| compound | space group | theory | result | experiment |
|---|---|---|---|---|
| Fe1 Ge1 H1 O4 | Pm, No. 6 | r²SCAN+U | bulk modulus 178 GPa | - |
| RbXeF7 | Cm | r2SCAN meta-GGA | density 3.85 g/cm³; cohesive energy 2.04 eV/atom | - |
| Ni(NH3)2I2 | P2/m | r²SCAN+rVV10 | formation energy -0.46 eV/atom | Ni(NH3)2I2 (phase not stated): formation enthalpy -350 kJ/mol, or -0.33 eV/atom (single crystal) |
| Ba1 S8 Ti6 | P-6, No. 174 | r2SCAN meta-GGA | volume 17.9 Å³/atom | - |
| ScRuSi | P-62m | r2SCAN meta-GGA | volume 15.3 Å³/atom | - |
| Cs2 Sn1 Zn1 | Cmcm, No. 63 | r2SCAN meta-GGA | density 4.23 g/cm³; energy above competing phases -33 meV/atom; cohesive energy 1.78 eV/atom | - |
| Mg3 Tm1 | R-3m, No. 166 | DFT (PBE) | density 4.05 g/cm³; energy above competing phases 12 meV/atom; states at Fermi level 1.00 per eV per atom | - |
| LiBaBi | Pnma | r²SCAN+rVV10 | density 6.11 g/cm³; energy above competing phases -68 meV/atom; cohesive energy 3.16 eV/atom | - |
| H1 O3 P1 | P2$_{1}$2$_{1}$2$_{1}$, No. 19 | r²SCAN+rVV10 | volume 10.7 Å³/atom | - |
| Li1 Mn1 O2 | Imma, No. 74 | r²SCAN+U | spin polarisation of a current along its best direction 0.0 %; largest altermagnetic splitting 0.00 eV; mean altermagnetic splitting 0.000 eV; lead of the best altermagnetic order over the best other -42.1 meV per magnetic atom | - |
| TiMo | Imma | r2SCAN meta-GGA | density 7.48 g/cm³; cohesive energy 5.27 eV/atom; states at Fermi level 1.11 per eV per atom | - |
| Ba1 Cu5 Fe1 P2 | P4/mmm, No. 123 | r²SCAN+rVV10 | net magnetic moment 0.00 μB/atom | - |
| YMoF6 | Fm-3m | r²SCAN+U | net magnetic moment 0.00 μB/atom | - |
| Na1 S2 Sb1 | Pnma, No. 62 | DFT (PBE) | calculated least direct gap 1.12 eV | Na1 S2 Sb1 (alloy, Fm-3m): smallest direct gap 2.0 eV (film, optical absorption) |
| CoO2 | Pnnm | r²SCAN+U+rVV10 | formation energy -0.89 eV/atom | - |
| Ce1 Ir3 | R-3m, No. 166 | DFT (PBE) | formation energy -0.60 eV/atom | - |